Calculated properties

Task: estimate the PBEsol result for AlGa2LuO6 (R3, #146) (remark: doubtful).
Answer: mean distance from the Lu site to its 6 nearest neighbours 2.190 Å

Task: estimate the MACE-MPA-0 (machine-learned potential) result for ordered Ga0.75Al0.25Sb (Cm, #8).
Answer: volume 29.8 Å³ per atom

Task: estimate the r2SCAN result for Li2I3 (R-3c, #167).
Answer: density of states within about 0.2 eV of the Fermi level 0.952 states/eV per atom

Q: What does MEAM (force field) give for Ni2Pd (P-3m1, #164) ([0001] axis strained by +2%, remaining dimensions unchanged)?
A: The energy relative to the unstrained cell is 4.577 meV/atom and the uniaxial stress, positive in tension is 5.719 GPa.

Task: estimate the PET-OMAD-S (machine-learned potential) result for InTaS2 (P-6m2, #187) ([1-100] axis strained uniaxially by +1.5%).
Answer: volume 20.3 Å³ per atom

Task: estimate the PET-OMat-S (machine-learned potential) result for a two-dimensional crystal of Bi2SnTe4.
Answer: energy of formation -0.25 eV per atom

Q: What does PBE give for AlFeLa2O6 (I4/m, #87) (+1.5% equibiaxial strain in (110)) (remark: doubtful: the cells may be in different spin or electronic states, so their differences needn't come from the stated change)?
A: The largest spin moment on one atom is 3.972 μB, the energy relative to the unstrained cell is -49.96 meV/atom and the mean in-plane stress, positive in tension is 1.616 GPa.

Experimentally, Ni2In (P63/mmc) at ambient pressure has a volume of 12.97 Å³/atom (diffraction).
Q: What does PET-OMat-S (machine-learned potential) give for hexagonal Ni2In (P63/mmc) (at 4.5 GPa)?
A: The volume is 13.6 Å³ per atom.

Q: What does PBE+D3(BJ) give for ordered W0.5Mo0.5S1.5Se0.5 (P3m1, #156)?
A: The lattice constant a is 3.180 Å, the lattice constant c is 12.26 Å, the density is 7.036 g/cm³ and the mean distance to the nearest neighbour is 2.425 Å.

Task: estimate the EAM (force field) result for Ni3Pb2 (R-3m).
Answer: lowest optical phonon at the zone centre (negative if imaginary) 43.06 cm⁻¹

In the lab, unstrained AlPO4 (P3221) shows an electronic permittivity of 2.32 (in the basal plane, optical value quoted from Weber's handbook). In the lab, unstrained AlPO4 (cristobalite type) shows a refractive index of 1.465 (at 589 nm).
Q: What does r2SCAN+D4 give for aluminium orthophosphate (I-4, #82) (+1% equibiaxial strain in (001))?
A: The mean electronic relative permittivity is 2.077, the long-wavelength refractive index (mean over directions) is 1.441 and the birefringence (extraordinary less ordinary index) is 0.001.

Task: estimate the CHGNet 0.3.0 (machine-learned potential) result for Sc2RuFeO6 (R3).
Answer: lowest optical phonon at the zone centre (negative if imaginary) 138.3 cm⁻¹

Task: estimate the PBEsol result for B2 TiCu (Pm-3m) (started as P4/mmm).
Answer: density of states within about 0.2 eV of the Fermi level 1.917 states/eV per atom and mean Fermi velocity 1.922 10⁵ m/s

Q: What does SevenNet-l3i5 (machine-learned potential) give for SnOSe (P213) (remark: without LO-TO splitting)?
A: The top optical phonon is 364 cm⁻¹.

Task: estimate the PET-OMAD-S (machine-learned potential) result for AgCu2Sn (P-6m2) (-0.8% biaxial strain in the (0001) plane).
Answer: energy relative to the unstrained cell 0.848 meV/atom and mean in-plane stress, positive in tension -0.990 GPa

Task: estimate the PBE+U result for GeVFeO4 (P212121, #19).
Answer: volume 12.1 Å³ per atom

Task: estimate the PBE+D3(BJ) result for Ga2B4N5As (P3m1, #156) (under 0.5 GPa pressure).
Answer: calculated band gap 0.00 eV

Experiment gives Si0.5Ge0.5 (alloy, amorphous) an optical gap of 1.45 eV (film, hydrogenated a-Si,Ge:H, about 50 at.% Ge, glow discharge, Tauc plot).
Task: estimate the optB86b-vdW result for zincblende Si0.5Ge0.5 ([111] axis strained uniaxially by +2%).
Answer: calculated band gap 0.54 eV

Task: estimate the PBEsol result for a two-dimensional crystal of TiSSe (same cell size and shape as SnSSe).
Answer: ionization potential 6.12 eV

When Cd2CaSb2 (P-3m1) is measured, the volume is 28.44 Å³/atom (diffraction).
Task: estimate the r2SCAN result for Cd2CaSb2 (P-3m1, #164).
Answer: volume 29.1 Å³ per atom

Q: What does PBE give for NiPdPtFe (Pmmm, #47) ([010] axis strained uniaxially by +2%)?
A: The volume is 13.7 Å³ per atom.

Task: estimate the PBEsol result for NdNiPdAl3 (P63/mmc) (-1.5% biaxial strain in the (0001) plane, other dimensions held) (remark: doubtful).
Answer: density of states within about 0.4 eV of the Fermi level 1.681 states/eV per atom, spin polarisation near the Fermi level 65.99 % and energy relative to the unstrained cell 28.14 meV/atom

Task: estimate the PBEsol result for TaMo2CuAl7 (Cm).
Answer: energy of formation -0.23 eV per atom

Task: estimate the HSE06@PBE result for SnGe2Te3 (Immm, #71).
Answer: calculated smallest direct gap 0.347 eV

Q: What does PBEsol give for karrooite (magnesium dititanate) (Cmcm, #63)?
A: The hole mass (harmonic mean over directions) is 1.048 m_e.

Task: estimate the r2SCAN result for KLaSn2O6 (P4/mmm) (+3% biaxial strain in the (001) plane).
Answer: volume 14.0 Å³ per atom

Task: estimate the PBEsol result for ordered Mg0.5Zn0.5SiO3 (Cm, #8) ([010] axis strained uniaxially by +2%).
Answer: energy relative to the unstrained cell 3.599 meV/atom and uniaxial stress, positive in tension 5.765 GPa

Q: What does RPBE give for AlCuIrRu (P4mm, #99)?
A: The energy of formation is -0.18 eV per atom.

Task: estimate the GW (G0W0 from PBEsol) result for ordered ZnSn0.5Si0.5O3 (R3, #146).
Answer: calculated band gap 3.49 eV

In experiments on NaF (villiaumite, cubic, Fm-3m), the density is 2.79 g/cm³.
Task: estimate the PBE result for NaF (Pm-3m).
Answer: density 2.976 g/cm³, mean distance to the nearest neighbour 2.478 Å, lattice constant a 2.861 Å and mean distance from the F site to its 8 nearest neighbours 2.478 Å

Task: estimate the Tersoff (force field) result for ordered Ge0.75Si0.25 (C2/m, #12) (-1% equibiaxial strain in (001)) (remark: without LO-TO splitting).
Answer: top optical phonon 505 cm⁻¹

Q: What does r2SCAN give for Ru2FeSn (Fm-3m) (remark: doubtful: it includes the strain energy of another functional's geometry)?
A: The energy of formation is -0.10 eV per atom.